Calculated properties

1. CuCo₂Sc₄(0001) in No. 166, d_slab = 14.1 Å: HSE06 work function φ 2.85 eV
2. SnKFBr₂ in No. 11: r2SCAN+D3(BJ) effective mass of electrons 0.58 m_0
3. GaAuS₂ in No. 9: GGA-PBEsol volume 20.9 A^3/atom
4. AlB2-type yttrium diboride: vdW-DF-C09 volume 11.9 A^3/atom [experimental value: volume = 11.98 Å³/atom (diffraction)]